Computed values

According to r²SCAN+U, CuMnVO₄ (Imma, #74) has a calculated bandgap energy of 0.00 eV.
At the hybrid DFT (HSE06) level, NaLiBa₂H₆ (Fm3̄m, #225) shows a calculated bandgap energy of 3.15 eV.
At the DD-r²SCANH with spin-orbit coupling level, Li3CuO2 (Ibam) shows a calculated bandgap energy of 4.08 eV.
According to an optimally tuned hybrid with spin-orbit coupling, NaBeAs (P4/nmm) has a calculated bandgap energy of 2.14 eV.
According to DFT (r2SCAN), Mn₅PtSn₂ (Amm2, #38) has a calculated bandgap energy of 0.00 eV.
At the r²SCAN+D4 level, H₂SeO₂Cl₂ (P1, #1) shows a calculated bandgap energy of 2.55 eV.
At the HSEsol level, Sr2SbCl (I41/amd) shows a calculated bandgap energy of 1.36 eV.
At the DFT (r2SCAN) level, GdMg₆Pt₃ (P6̄m2, #187) shows a calculated bandgap energy of 0.00 eV.
According to DFT (r2SCAN), RbSnS₂ (R3̄m, #166) has a calculated bandgap energy of 0.00 eV.
According to DFT (r2SCAN), Cr₃AlC (Pm3̄m, #221) has a calculated bandgap energy of 0.00 eV.
At the r²SCAN+rVV10 level, LiCuAl₂Se₄ (I4̄, #82) shows a calculated bandgap energy of 2.27 eV.
According to DFT (r2SCAN), TiVPdSb3 (R3c) has a calculated bandgap energy of 0.00 eV.
According to an optimally tuned hybrid with spin-orbit coupling, cubic SrTiO₃ has a calculated bandgap energy of 3.62 eV. As measured, it has a band gap of 3.3 eV (perovskite).
At the r²SCAN+rVV10 level, Cs2AgTaS4 (C2) shows a calculated bandgap energy of 2.76 eV.
At the GW (G0W0@r²SCAN) level, Li₃RhO₃ (P1, #1) (start: r²SCAN) shows a calculated bandgap energy of 3.54 eV.
At the DFT-PBEsol level, KAuS₂ (Pmmm, #47) shows a calculated bandgap energy of 0.18 eV.
According to hybrid DFT (HSE06), PdGeTeO₆ (C2, #5) has a calculated bandgap energy of 1.90 eV.
According to hybrid DFT (HSE06), Ba₂BiPaO₆ (R3̄, #148) has a calculated bandgap energy of 4.04 eV.
At the hybrid DFT (HSE06) level, AgNO₂ (Imm2, #44) shows a calculated bandgap energy of 2.66 eV.
At the hybrid DFT (HSE06) level, Ra2AcPaO6 (Fm-3m) shows a calculated bandgap energy of 4.29 eV.
At the DFT-PBE level, ThCr2Si2-type HoIr₂Si₂ (remark: 4f levels left out) shows a calculated bandgap energy of 0.00 eV.
According to hybrid DFT (HSE06), RbNaAu₂O₄ (Cmmm, #65) has a calculated bandgap energy of 2.94 eV.
At the hybrid DFT (HSE06) level, SrSnN₂ (I4̄2d, #122) shows a calculated bandgap energy of 2.26 eV.
According to hybrid DFT (HSE06), Rb₂PdTe₂ (Immm, #71) has a calculated bandgap energy of 1.10 eV.
According to hybrid DFT (HSE06), Cs2(N3)Br (P4/mbm) has a calculated bandgap energy of 5.27 eV.
At the hybrid DFT (HSE06) level, LuMnAsSe (Pmmn, #59) shows a calculated bandgap energy of 0.70 eV.
According to r²SCAN+rVV10, CsSnF3 (Cmcm) has a calculated bandgap energy of 2.76 eV.
According to HSEsol, Sr2ZnWO6 (C2/m) has a calculated bandgap energy of 4.60 eV.
At the DD-RSH-CAM with spin-orbit coupling level, CsAgH₂ (I4/mcm, #140) shows a calculated bandgap energy of 3.46 eV.
At the hybrid DFT (HSE06) level, Li₉BN₄ (C2/m, #12) shows a calculated bandgap energy of 3.01 eV.
According to r²SCAN+rVV10, Pa(BH₄)₄ (I4̄2m, #121) has a calculated bandgap energy of 0.48 eV.
At the hybrid DFT (HSE06) level, KPaF6 (P-31c) shows a calculated bandgap energy of 6.91 eV.